[PBEsol] monticellite (CaMgSiO4) [Pnma]: volume = 12.1 Å³/atom [measured: volume 12.24 Å³/atom (diffraction)]
[rVV10] lead tetraborate (PbB4O7) [Pmn2_1, No. 31]: volume = 8.8 Å³/atom [measured: volume 8.58 Å³/atom (293 K, diffraction)]
[HSE06+D3] antifluorite Li2Se [Fm-3m]: volume = 16.3 Å³/atom [measured: volume 18.05 Å³/atom (diffraction)]
[vdW-DF-cx] ilmenite-type cobalt titanate: volume = 10.0 Å³/atom [measured: volume 10.31 Å³/atom (diffraction)]
[PET-OMat (a learned potential that was trained on PBE), at its own relaxed structure and not DFT's] C15 GdIr2: volume = 18.4 Å³/atom [measured: volume 17.93 Å³/atom (diffraction)]
[optB86b-vdW] CsLaO12P4 [P2_1, No. 4]: volume = 16.4 Å³/atom [measured: volume 16.23 Å³/atom (293 K, diffraction)]
[rVV10] calcite-type iron borate: volume = 9.2 Å³/atom [measured: volume 8.95 Å³/atom (diffraction)]
[revTPSS] ClO3PbV [Pnma, No. 62]: volume = 15.9 Å³/atom